{"compound": "NiPdIn2", "space_group": "Pmm2", "system": "-1% biaxial strain in the (001) plane", "method": "HSE06", "cell volume per atom [Å^3/atom]": 16.2}
{"compound": "AuScBa₂O₆", "space_group": "Fm-3m, no. 225", "method": "r2SCAN", "formation enthalpy [eV per atom]": -2.35}
{"compound": "LaAuAl", "space_group": "C2/m", "method": "HSEsol", "theoretical Eg [eV]": 0.00}
{"compound": "AlGa₄InP₆", "space_group": "Pmm2, no. 25", "system": "+1% uniaxial strain along [001]", "method": "r2SCAN", "cell volume per atom [Å^3/atom]": 21.2}
{"compound": "Ga₄In₃P₆As", "space_group": "Cm, no. 8", "system": "-1.5% biaxial strain in the (100) plane", "method": "r2SCAN", "cell volume per atom [Å^3/atom]": 22.4}
{"compound": "C₁₆H₈F₂N₂S₂", "space_group": "P2₁/c, no. 14", "method": "PBEsol0", "theoretical smallest direct gap [eV]": 1.557}
{"compound": "BiInRbH", "space_group": "P3m1, no. 156", "method": "SG4", "formation enthalpy [eV per atom]": -0.16}
{"compound": "Cu₆TaTi₂", "space_group": "P6/mmm, no. 191", "system": "at 6 GPa", "method": "TM", "DOS near EF (about ±0.2 eV) [states/eV per atom]": 0.466}
{"compound": "β-acetonitrile (C2H3N)", "space_group": "Cmc21", "system": "at 3 GPa", "method": "HSE12", "theoretical Eg [eV]": 8.02}
{"compound": "AgLaC", "space_group": "P4/nmm, no. 129", "method": "HSE06", "theoretical Eg [eV]": 0.00}
{"compound": "Bi₃Ba₂Li₈Sb", "space_group": "Pm, no. 6", "method": "HSE06", "theoretical Eg [eV]": 0.87}
{"compound": "V3WSi2C6", "space_group": "P3m1", "system": "P3m1 order with 8% unlike pairs", "method": "PBEsol", "formation enthalpy [eV per atom]": 0.18}
{"compound": "Fe₃TiHfSb₂", "space_group": "R3m, no. 160", "method": "PBEsol", "remark": "doubtful", "CBM effective mass [m_e]": 2.44}
{"compound": "CaCoGe", "space_group": "P4/nmm", "method": "SevenNet-l3i5 (machine-learned potential)", "remark": "doubtful: it relaxed to a cell whose proportions differ from the given one's by over 8%", "bulk elastic modulus [GPa]": 28}
{"compound": "BiGdSO₂", "space_group": "Cm, no. 8", "method": "SCAN0", "maximum local spin moment [μ_B]": 6.870}
{"compound": "Al₂Fe₂Si", "space_group": "P-3m1, no. 164", "method": "LDA", "DOS near EF (about ±0.2 eV) [states/eV per atom]": 0.796}
{"compound": "LiSbO₃", "space_group": "R-3c, no. 167", "method": "r2SCANh", "cell volume per atom [Å^3/atom]": 10.3, "experiment": "LiSbO3 (Pnna): volume 10.78 Å³/atom (diffraction)"}
{"compound": "GaV₃C", "space_group": "Cmcm, no. 63", "method": "r2SCAN", "DOS near EF (about ±0.2 eV) [states/eV per atom]": 0.575}
{"compound": "RbGeO", "space_group": "I4/mmm, no. 139", "method": "optB88-vdW", "DOS near EF (about ±0.2 eV) [states/eV per atom]": 0.189}
{"compound": "Cu₃V", "space_group": "P6₃/mmc, no. 194", "method": "HISS", "theoretical Eg [eV]": 0.00}
{"compound": "PuPt", "space_group": "R-3m", "method": "MACE-MPA-0 (machine-learned potential)", "remark": "not the ground state", "lowest zone-centre optic mode frequency (negative when imaginary) [1/cm]": 48.65}
{"compound": "Ga₅InZn₂Sr₂", "space_group": "C2, no. 5", "method": "PET-OMat-S (machine-learned potential)", "bulk elastic modulus [GPa]": 42}
{"compound": "CdPbSe₂", "space_group": "P3m1, no. 156", "method": "GW (G0W0 from HSE06)", "theoretical smallest direct gap [eV]": 2.035}
{"compound": "FeCo4Cu8", "space_group": "C2/m", "system": "at 8 GPa", "method": "PBEsol", "magnetic moment [μB per atom]": 0.66}